Computed values

PBEsol predicts that Co4PtPd2Ni3 (space group P4mm) (at 10 GPa) has a calculated electronic band gap of 0.00 eV. HSE06 gives Ni2AgCu5 (space group C2/m) (+3% uniaxial strain along [001], other dimensions held) a calculated electronic band gap of 0.00 eV. evGW0@r2SCAN gives CoK₅SeO₂ (space group P4/mmm) a calculated electronic band gap of 1.00 eV. HSE06 gives PdSe2 (space group Pnnm) a calculated electronic band gap of 0.00 eV. Experiment gives PdSe2 (layered pentagonal, Pbca) a band gap of 0.5 eV (optical transmission and reflection). HSE12 predicts that CoRhMnSi (space group F4̄3m) (-2% biaxial strain in the (001) plane) has a calculated electronic band gap of 0.00 eV. mTASK gives SnIrZrLi (space group F4̄3m) a calculated electronic band gap of 2.14 eV. HSE06+D3 predicts that SnO (tin(II) oxide) (space group Cmce) (at 2 GPa) has a calculated electronic band gap of 1.83 eV. Experimentally, SnO (P4/nmm) at ambient pressure has a band gap of 0.7 eV. HSE06 gives AgTlO2 (space group R-3m) (+1.2% biaxial strain in the (11-20) plane) (remark: doubtful) a calculated electronic band gap of 0.20 eV.